tetragonal Sn4NbTa in I422, +1.5% biaxial strain in the (110) plane | r2SCAN | volume 23 Å³ per atom
CoPdZnO4 in Imma | PBEsol | volume 10 Å³ per atom
cubic PbRhHfLi in F-43m | HSE06 | volume 17 Å³ per atom
trigonal Al5InAs4P2 in P3m1, at 6 GPa | MACE-MPA-0+D3(BJ) (machine-learned potential) | volume 21 Å³ per atom
TiPt2S6 in R-3, at 3 GPa | PET-OMat-S+D3(BJ) (machine-learned potential) | volume 17 Å³ per atom
orthorhombic In2BSbAs2 in Imm2, +0.5% uniaxial strain along [100] | PET-MAD-S 1.6 (machine-learned potential) | volume 25 Å³ per atom
PtCu3 in Pmm2 | PBEsol | volume 12 Å³ per atom
Co6Al5Si in Cmmm | SevenNet-l3i5 (machine-learned potential) | volume 11 Å³ per atom
B1 aluminium nitride, -1.5% uniaxial strain along [001] | MEAM (force field) | volume 9 Å³ per atom [experiment: unstrained AlN (P63mc): volume = 10.43 Å³/atom (diffraction)]
monoclinic cadmium metasilicate, +1% uniaxial strain along [010] | PET-OMat-S+D3(BJ) (machine-learned potential) | volume 13 Å³ per atom [experiment: unstrained CdSiO3 (P21/c): volume = 12.62 Å³/atom (293 K, diffraction)]
tetragonal Cu2Rh4HfSi in P4/mmm | optB88-vdW | volume 14 Å³ per atom
YbNi2As2 in I4/mmm, -1% biaxial strain in the (100) plane | SevenNet-0 (machine-learned potential) | volume 16 Å³ per atom